## LaSc3Se6 in Imm2
r2SCAN results
hole mass (harmonic mean over directions): 0.523 m_e

## Au3AgIn3Sb2 in I-4m2, -3% biaxial strain in the (110) plane
r2SCAN results
strain normal to the (110) plane: 4.524 %

## Ba2CoPtN in P4/mmm
r2SCAN results
remark: not the ground state; doubtful
elastic constant C33: 250.0 GPa
elastic constant C44: 14.56 GPa
Poisson's ratio (Hill average): 0.318
longitudinal speed of sound in a polycrystal: 3.784 km/s
transverse speed of sound in a polycrystal: 1.956 km/s
elastic Debye temperature: 230.6 K

## ZrMoSi2C4 in P3m1, P3m1 order with 10% unlike pairs
HSE06 results
calculated band gap: 0.00 eV

## Ge5STe4 in Imm2
r2SCAN+rVV10 results
remark: doubtful: it includes the strain energy of another functional's geometry
formation energy: -0.05 eV per atom

## In3TiSn2O6 in C2/m
WC results
remark: doubtful: it includes the strain energy of another functional's geometry
formation energy: -1.49 eV per atom

## GdAuOS in Cmme
mBEEF results
remark: doubtful: it includes the strain energy of another functional's geometry
formation energy: -2.07 eV per atom

## MgLa2MoO6 in R-3
PET-OMat-S (machine-learned potential) results
volume: 13.0 Å³ per atom

## Mn4ZrFe5 in P4/mmm, at 6 GPa
PBEsol results
transverse speed of sound in a polycrystal: 3.090 km/s
elastic Debye temperature: 461.9 K

## ZrTeS2 in Pm, +1% biaxial strain in the (001) plane
r2SCAN+D3(BJ) results
volume: 24.3 Å³ per atom

## C2H8AtN in C2/m
r2SCAN+D4 results
remark: without LO-TO splitting
highest zone-center phonon frequency: 3140 cm⁻¹

## Ta3Hf2W3 in Immm
PET-OMat-S (machine-learned potential) results
shear modulus (Hill average): 51.33 GPa
Young's modulus (Hill average): 140.3 GPa
Poisson's ratio (Hill average): 0.367
longitudinal speed of sound in a polycrystal: 3.839 km/s
transverse speed of sound in a polycrystal: 1.760 km/s
elastic Debye temperature: 224.6 K

## BaSr3Pb4Bi4S2 in Amm2, on the lattice of BaSr3Ca4Bi4S2
HSE06 results
calculated smallest direct gap: 0.192 eV

## Ga2Te5 in Cmc21, +1.6% uniaxial strain along [100]
rev-vdW-DF2 results
volume: 32.2 Å³ per atom

## Pd3In in Pm-3m, +2.4% biaxial strain in the (110) plane
PET-OMAD-S (machine-learned potential) results
energy relative to the unstrained cell: 12.70 meV/atom
mean in-plane stress, positive in tension: 5.286 GPa

## Hg3Zn2Se5 in Cm, +3% uniaxial strain along [100]
PET-MAD-S 1.6 (machine-learned potential) results
energy relative to the unstrained cell: 5.513 meV/atom
uniaxial stress, positive in tension: 2.115 GPa

## Mn4Co3Pd in P4/mmm
PET-OMat-S (machine-learned potential) results
remark: without LO-TO splitting
highest zone-center phonon frequency: 295 cm⁻¹

## MnCo7 in Fm-3m, +1% biaxial strain in the (001) plane
PBEsol+DMFT results
largest lasting moment of a d shell in the paramagnet: 2.240 μB
largest instantaneous moment of a d shell: 2.847 μB

## In3GaAs2Sb2 in Fmm2, -0.75% biaxial strain in the (001) plane
PBEsol results
lattice constant a: 8.665 Å
lattice constant b: 8.710 Å
lattice constant c: 12.48 Å
density: 5.692 g/cm³
mean distance to the nearest neighbour: 2.591 Å
shortest distance from In to its first shell of neighbours: 2.647 Å

## Sr2CaAl7 in P-4m2
PBEsol results
volume: 24.1 Å³ per atom

## TiPtO4 in Imm2
AM05 results
remark: doubtful: it includes the strain energy of another functional's geometry
energy relative to the P2/m order: 11.03 meV/atom

## C4Cl6Ge2O4Ru in P21/c, at 3 GPa
HSE06+D3 results
volume: 18.9 Å³ per atom
measured: C4Cl6Ge2O4Ru (P21/c) at ambient pressure: volume = 22.58 Å³/atom (diffraction)

## C6H4FNO2 in P-1, at 1.5 GPa
r2SCAN+D3(BJ)-ATM results
calculated smallest direct gap: 3.935 eV

## C8H10N14O4 in P-1, -2% biaxial strain in the (001) plane
HSE06+D3 results
volume: 9.7 Å³ per atom
measured: unstrained C8H10N14O4 (P-1): volume = 9.96 Å³/atom (150 K, diffraction)

## Rb2CuPo2 in Ibam, +1% biaxial strain in the (001) plane
PBEsol results
density of states within about 0.2 eV of the Fermi level: 0.852 states/eV per atom
energy relative to the unstrained cell: 0.691 meV/atom
mean in-plane stress, positive in tension: 0.319 GPa

## Sr2S3 in P-1
optB88-vdW results
calculated band gap: 1.42 eV

## Rh2CoBi in I4/mmm, spins 120° spiral
HSE12s results
density of states within about 0.4 eV of the Fermi level: 0.271 states/eV per atom
largest spin moment on one atom: 2.554 μB

## Na2LiAg3C6 in R32
LDA results
calculated smallest direct gap: 2.105 eV

## PdAl2 in Fm-3m
vdW-DF3-opt1 results
calculated band gap: 0.00 eV

## PtLi7 in Fm-3m
r2SCAN results
volume: 15.5 Å³ per atom

## CaMg5Se6 in C2/m, +1.6% biaxial strain in the (100) plane
r2SCAN-L results
hole mass (harmonic mean over directions): 0.448 m_e
energy relative to the unstrained cell: 4.159 meV/atom
mean in-plane stress, positive in tension: 2.019 GPa

## CdZn3Se3Te in Imm2
HSE06 results
formation energy: -0.75 eV per atom